{"compound": "Cr6S", "space_group": "P-31m", "method": "HSE06", "computed E_g [eV]": 0.00}
{"compound": "Mg2CdZnO4", "space_group": "P4mm", "system": "(001) biaxial strain, ε_∥ = -4.5%, ε_⊥ = 0", "method": "MACE-MPA-0+D3(BJ) (machine-learned potential)", "total energy per atom referenced to zero strain [meV/atom]": 58.38, "average in-plane normal stress (+ tensile, − compressive) [GPa]": -21.74}
{"compound": "CaMg2Bi2", "space_group": "P-3m1", "method": "M05", "computed E_g [eV]": 1.26}
{"compound": "Sn2SSeTe2", "space_group": "P3m1", "system": "+1% biaxial strain in the (0001) plane", "method": "HSE06+D3(BJ)", "total energy per atom referenced to zero strain [meV/atom]": 1.649, "average in-plane normal stress (+ tensile, − compressive) [GPa]": 1.030}
{"compound": "In2AsN", "space_group": "P4/mmm", "method": "LDA", "mean atomic volume [Å³ per atom]": 17.5}
{"compound": "VNbGe4", "space_group": "C2/m", "method": "optB88-vdW", "D(E) averaged from about 0.2 eV below to about 0.2 eV above E_F [states/eV per atom]": 0.392}
{"compound": "TiSn", "space_group": "P63/mmc", "method": "PET-OMat-S (machine-learned potential)", "ΔE_f [eV per atom]": -0.13}
{"compound": "FrPdH", "space_group": "Cmcm", "method": "BEEF-vdW", "remark": "without LO-TO splitting", "highest Γ-point phonon frequency [cm^-1]": 1405}
{"compound": "Zr3S2Se3Te", "space_group": "P3m1", "method": "HSE06", "computed E_g [eV]": 0.00}
{"compound": "SnO", "space_group": "Pmn21", "system": "(001) biaxial strain, ε = +1%", "method": "rVV10", "mean atomic volume [Å³ per atom]": 19.9, "lab value": "unstrained SnO (P4/nmm): volume 17.46 Å³/atom (diffraction)"}
{"compound": "ScMg6Y", "space_group": "P4/mmm", "method": "PBEsol", "D(E) averaged from about 0.2 eV below to about 0.2 eV above E_F [states/eV per atom]": 0.944}
{"compound": "MgO", "space_group": "R3m", "method": "r²SCAN", "calculated density [g/cm3]": 2.821, "mean nearest-neighbour (NN) spacing [Å]": 1.973, "length of lattice vector a [Å]": 3.247, "average distance from the Mg site to its 4 nearest neighbors [Å]": 1.976, "lab value": "MgO (periclase, Fm-3m): density 3.6 g/cm³ (specific gravity)"}
{"compound": "SrMg5Bi4", "space_group": "P-3m1", "method": "LDA", "ΔE_f [eV per atom]": -0.46}
{"compound": "CaB2SiO6", "space_group": "R-3", "system": "(11-20) biaxial strain, ε = -1%", "method": "MACE-MPA-0 (machine-learned potential)", "mean atomic volume [Å³ per atom]": 9.5}
{"compound": "TiGaAl", "space_group": "P-6m2", "method": "RPA@r²SCAN", "ΔE_f [eV per atom]": -0.33}
{"compound": "CsLi2Cl2I", "space_group": "P21/m", "method": "r²SCAN+SOC", "mean atomic volume [Å³ per atom]": 31.7}
{"compound": "Zr6Ga2FeN3", "space_group": "C2/m", "method": "PBEsol", "B_0 [GPa]": 150}
{"compound": "In2Ga2AsBi3", "space_group": "Pmm2", "system": "lattice fixed to that of In2Ga2AsSb3", "method": "r²SCAN", "mean nearest-neighbour (NN) spacing [Å]": 2.650, "average distance from the Bi site to its 4 nearest neighbors [Å]": 2.747}
{"compound": "TaMo4", "space_group": "I4/m", "system": "+3.6% biaxial strain in the (001) plane", "method": "CHGNet 0.3.0 (machine-learned potential)", "total energy per atom referenced to zero strain [meV/atom]": 24.67, "average in-plane normal stress (+ tensile, − compressive) [GPa]": 6.134}
{"compound": "Cd3HgSeTe3", "space_group": "R3m", "method": "Stillinger-Weber (force field)", "B_0 [GPa]": 45}
{"compound": "ordered PbSi0.25Ge0.75", "space_group": "P3m1", "method": "LDA", "remark": "doubtful: it includes the strain energy of another functional's geometry", "ΔE_f [eV per atom]": 0.31}
{"compound": "BeSe", "space_group": "P4/nmm", "system": "[100] axis strained uniaxially by +1%", "method": "GFN1-xTB (tight binding)", "mean atomic volume [Å³ per atom]": 19.4}
{"compound": "ScSi2NbO8", "space_group": "I-4m2", "method": "HSE06", "computed E_g [eV]": 4.50}
{"compound": "Ag4InBi3Sb4", "space_group": "Pm", "method": "AM05", "D(E) averaged from about 0.4 eV below to about 0.4 eV above E_F [states/eV per atom]": 0.416}
{"compound": "Cu2AuIn", "space_group": "P4/mmm", "method": "MACE-MPA-0 (machine-learned potential)", "B_0 [GPa]": 110}
{"compound": "AgGaPH", "space_group": "P3m1", "method": "PBEsol", "minimum optical phonon frequency ω_min at the Γ point (imaginary modes negative) [cm^-1]": -56.17}
{"compound": "HfSnSe2Te2", "space_group": "P-3m1", "system": "ε = -3.6% along [0001], all other strain components zero", "method": "LDA", "computed E_g [eV]": 0.00}
{"compound": "Ta2HfW5", "space_group": "P-4m2", "method": "revTPSS", "computed E_g [eV]": 0.00}
{"compound": "GaAuBi2", "space_group": "R3m", "system": "at 6 GPa", "method": "HSE06", "remark": "without LO-TO splitting", "highest Γ-point phonon frequency [cm^-1]": 209}
{"compound": "Al6P5As", "space_group": "C222", "system": "+1.6% uniaxial strain along [010]", "method": "PBEsol", "minimum optical phonon frequency ω_min at the Γ point (imaginary modes negative) [cm^-1]": 107.5, "mean phonon thermal conductivity κ_ph at a temperature of 300 K [W m-1 K-1]": 39.09, "directionally averaged lattice thermal conductivity at room temperature without isotope scattering [W m-1 K-1]": 39.09}
{"compound": "CsRb3TeSe", "space_group": "I212121", "method": "SevenNet-0 (machine-learned potential)", "aggregate shear-wave velocity V_S [km/s]": 1.196, "elastic Debye temperature θ_D [K]": 107.9}
{"compound": "InGa6P7", "space_group": "R3m", "system": "at p = 6 GPa", "method": "r²SCAN", "ΔV/V_0 [%]": -6.059}